[r2SCAN+rVV10] MgPr2Sb4 in P-4m2, #115, (112) face: electron work function = 4.4 eV
[DFT (r2SCAN)] Ni2GdGe2 in I4/mmm, #139, (103) face: electron work function = 4.2 eV
[r2SCAN+rVV10] YRh2 in P63/mmc, (11-22) surface: electron work function = 3.8 eV
[DFT (PBEsol)] Ni5B2 in C2/c, (110) surface, no spin: electron work function = 4.8 eV
[DFT (r2SCAN)] NdAuGa3 in I4mm, (100) surface: electron work function = 4.1 eV
[DFT (r2SCAN)] GaSc16Ge7Se32 in P-43m, #215, (100) face: electron work function = 4.3 eV
[DFT (r2SCAN)] Al4NiSr in Cmcm, #63, (150) face, no spin: electron work function = 3.5 eV
[DFT (r2SCAN)] MnGe2Se4 in R-3m, (0001) surface: electron work function = 5.2 eV
[DFT (r2SCAN)] Ga2Ti6N in P-3m1, #164, (10-10) face: electron work function = 4.2 eV
[DFT (r2SCAN)] Cu2NdSi2 in I4/mmm, #139, (103) face: electron work function = 4.0 eV
[DFT (r2SCAN)] Zn2Pd3Er in P63/mmc, #194, (10-14) face: electron work function = 4.1 eV
[DFT (r2SCAN)] Cu2La2Ge3 in Cmcm, #63, (041) face: electron work function = 2.9 eV
[DFT (r2SCAN)] Zn2AcCa in Fm-3m, #225, (110) face: electron work function = 3.0 eV
[DFT (r2SCAN)] ZrPt in Cmcm, (131) surface: electron work function = 3.8 eV
[DFT (r2SCAN)] MoRhP in Pnma, (100) surface: electron work function = 4.8 eV
[DFT (LDA)] AlIr2Y2 in Immm, #71, (011) face: electron work function = 3.7 eV
[r2SCAN+rVV10] TiNiSi-type SnPtLa, (010) face: electron work function = 3.7 eV
[vdW-DF-cx] Pt2Se3 in R-3m, #166, (0001) face: electron work function = 5.1 eV
[DFT (r2SCAN)] ZrTiN in Pmmn, (010) surface: electron work function = 3.1 eV
[DFT (r2SCAN)] SnHo2Te in I41/amd, #141, (101) face: electron work function = 3.6 eV
[DFT (r2SCAN)] hexagonal tantalum disilicide, (11-22) face: electron work function = 4.6 eV [experimental value: TaSi2 (P6422): work function 4.75 eV]
[r2SCAN+rVV10] PbZr4C2 in Cmcm, #63, (130) face: electron work function = 3.8 eV
[DFT (r2SCAN)] Ga2Pd2Sr in P4/nmm, #129, (111) face: electron work function = 3.6 eV
[DFT (r2SCAN)] AuNb4 in R-3m, #166, (01-12) face: electron work function = 3.7 eV